{"formula": "Ba9Pd", "sg": "P21/m", "xc": "DFT-r2SCAN", "average volume per atom [Å³/atom]": 60}
{"formula": "LiTi2Tc", "sg": "P4/mmm", "xc": "DFT-r2SCAN", "E_form [eV per atom]": -0.1}
{"formula": "Y3Mg4Ga4", "sg": "Immm", "xc": "DFT-PBE", "average volume per atom [Å³/atom]": 22}
{"formula": "Ca2CrOsO6", "sg": "P21/c", "xc": "a test of r²SCAN's magnetic order (no splitting calculated)", "average altermagnetic splitting ⟨ΔE⟩ from HSE06 [eV]": 0.000}
{"formula": "MnFe3As2", "sg": "P4mm", "xc": "DFT-r2SCAN", "average volume per atom [Å³/atom]": 14}
{"formula": "La2NiBi", "sg": "Pnma", "xc": "r²SCAN+rVV10", "E_form [eV per atom]": -0.8}
{"formula": "Na4SnTe4", "sg": "P-421c", "xc": "DFT-PBE", "E_form [eV per atom]": -0.7}
{"formula": "BaHg2As2", "sg": "P-3m1", "xc": "DFT-r2SCAN", "volumetric mass density [g/cm³]": 8.16, "E_compound − E_competing phases [meV/atom]": 37, "atomisation energy per atom [eV per atom]": 2.30, "Fermi-level density of states [per eV per atom]": 0.08}
{"formula": "NaLaFe2O6", "sg": "Fm-3m", "xc": "DFT-r2SCAN", "site magnetic moment (max.) [Bohr magnetons]": 3.05, "magnetization [T]": 0.82, "magnitude of the spin polarization at the Fermi level [%]": 4, "ferromagnetic stabilization energy relative to the lowest competing magnetic order [meV per magnetic atom]": 13}
{"formula": "SbOF", "sg": "P4/nmm", "experimental value": "SbOF (Pnma): volume = 16.62 Å³/atom (diffraction)", "xc": "DFT-PBE", "average volume per atom [Å³/atom]": 14}
{"formula": "Rb2SnTa2O7", "sg": "Fmm2", "xc": "DFT-HSE06", "calculated direct gap Eg^dir [eV]": 4.21}
{"formula": "Pb2MgF6", "sg": "P-3", "xc": "r²SCAN+rVV10", "E_form [eV per atom]": -3.0}